AlB5N6 (R32), +2% biaxial strain in the (0001) plane
functional: PBE+D3(BJ)
volume: 9.9 Å³/atom

Au2P3 (C2/m)
functional: DFT (r2SCAN)
volume: 19.2 Å³/atom
observed: volume = 18.77 Å³/atom (diffraction)

NbMo (Imma)
functional: PET-MAD-S 1.6 (machine-learned potential)
volume: 16.9 Å³/atom

cubic tungstia, -1% [110] uniaxial strain
functional: DFT (PBE)
volume: 13.8 Å³/atom
observed: unstrained WO3 (P21/c): volume = 13.22 Å³/atom (diffraction)

PtSe2 (Pa-3)
functional: GFN1-xTB (tight binding)
volume: 20.1 Å³/atom
observed: PtSe2 (P-3m1): volume = 20.18 Å³/atom (diffraction)

MgZnO2 (R3m), -1.2% biaxial strain in the (0001) plane
functional: DFT (PBEsol)
volume: 11.7 Å³/atom

InGaP2 (P3m1)
functional: PET-MAD-S 1.6 (machine-learned potential)
volume: 22.9 Å³/atom

SnPtS2Se2 (Pm)
functional: PBE+D3(BJ)
volume: 21.4 Å³/atom